Calculated properties

| crystal | symmetry | system | functional | remark | volume [Å³ per atom] | experiment |
|---|---|---|---|---|---|---|
| alpha-Ta5Si3 | I4/mcm | - | rVV10 | - | 16.2 | volume = 15.76 Å³/atom (diffraction) |
| tetragonal YCrO4 (yttrium chromate(V)) | I4_1/amd, #141 | - | r²SCAN0 | - | 12.9 | volume = 13.17 Å³/atom (diffraction) |
| perovskite potassium trifluorocuprate(II) | I4/mcm, #140 | - | rVV10 | - | 13.6 | volume = 13.48 Å³/atom (diffraction) |
| tetragonal PbTl4Te3 | I4/mcm, #140 | - | HSE06+D3 | - | 30.6 | volume = 31.96 Å³/atom (diffraction) |
| rhombohedral Ba3Cr2O8 (barium chromate(V)) | R-3m, #166 | - | B3LYP | - | 16.3 | volume = 15.68 Å³/atom (296 K, diffraction) |
| rhombohedral ScCl3 (scandium trichloride) | R-3, #148 | - | LAK | - | 26.2 | volume = 26.11 Å³/atom (293 K, diffraction) |
| monoclinic sodium aluminum hexafluoride | - | - | r2SCAN | - | 11.5 | volume = 11.75 Å³/atom (diffraction) |
| monoclinic Li(H2SeO3)(HSeO3) (lithium trihydrogen selenite) | Pc, #7 | - | rVV10 | - | 10.9 | volume = 10.82 Å³/atom (diffraction) |
| RhGe | Pnma | - | r²SCAN+D4 | - | 14.9 | volume = 15.01 Å³/atom (diffraction) |
| tetragonal tricadmium diphosphide | - | - | rev-vdW-DF2 | - | 23.9 | Cd3P2 (Pn-3m): volume = 22.25 Å³/atom (diffraction) |
| orthorhombic TiOBr (titanium(III) oxybromide) | Pmmn, #59 | - | r²SCAN0 | - | 19.4 | volume = 18.77 Å³/atom (diffraction) |
| O'3-sodium nickel dioxide | - | - | LAK | - | 10.0 | volume = 9.98 Å³/atom (diffraction) |
| FeBr2 | P-3m1 | - | r2SCAN | - | 26.5 | volume = 25.63 Å³/atom (293 K, diffraction) |
| Mg2Si | Fm-3m | - | RPBE | - | 22.0 | volume = 21.22 Å³/atom (diffraction) |
| thortveitite-type Mn2P2O7 | C2/m | - | HSE06 | - | 11.6 | volume = 11.45 Å³/atom (diffraction) |
| FeSi-type chromium monosilicide | - | - | BEEF-vdW | - | 12.1 | volume = 12.33 Å³/atom (diffraction) |
| 3R-zirconium(II) chloride | - | - | PBE0 | - | 24.6 | volume = 21.33 Å³/atom (diffraction) |
| InBr | Cmcm | - | r2SCAN | - | 32.5 | volume = 32.67 Å³/atom (diffraction) |
| ThOSe | P4/nmm | - | PBE | - | 19.4 | volume = 18.88 Å³/atom (100 K, diffraction) |
| orthorhombic GaSm4SbS9 | Aea2, #41 | - | LDA | - | 21.4 | volume = 22.52 Å³/atom (293 K, diffraction) |
| orthorhombic perovskite calcium zirconium trioxide | - | - | LAK | - | 13.2 | volume = 12.87 Å³/atom (diffraction) |
| monoclinic Nb3Se5Cl7 | P2_1/m, #11 | - | HSE06 | it relaxed far from the starting structure | 31.0 | volume = 24.81 Å³/atom (diffraction) |
| monoclinic W18O49 (purple tungsten oxide) | P2/m, #10 | - | vdW-DF3-opt2 | - | 13.3 | volume = 13.13 Å³/atom (diffraction) |
| A15 PbNb3 | - | - | revPBE+D3 | - | 18.3 | volume = 18.96 Å³/atom (diffraction) |
| rock-salt strontium monoxide | - | based on the r2SCAN crystal structure | AFQMC | in a supercell of 8 atoms, carried to the infinite crystal by the RPA | 17.1 | volume = 17.01 Å³/atom (diffraction) |
| β-beryllium diiodide | - | - | PBEsol | - | 33.8 | volume = 33.01 Å³/atom (diffraction) |
| orthorhombic InBiBa2Se5 | Cmc2_1, #36 | - | HSEsol | - | 29.7 | volume = 30.29 Å³/atom (293 K, diffraction) |
| C15 Co2Sc | - | - | LDA | - | 12.3 | volume = 13.63 Å³/atom (diffraction) |
| cubic Sn2Ir | Fm-3m, #225 | - | LDA | - | 20.9 | volume = 21.22 Å³/atom (diffraction) |
| KSbSe2 | P-1 | - | PBE0 | - | 33.7 | volume = 30.48 Å³/atom (diffraction) |
| trigonal Ta4Ba5O15 | P-3m1, #164 | - | r2SCAN | - | 14.4 | volume = 14.23 Å³/atom (diffraction) |
| α-Cr2Zr | - | - | revPBE+D3 | - | 14.5 | volume = 15.65 Å³/atom (diffraction) |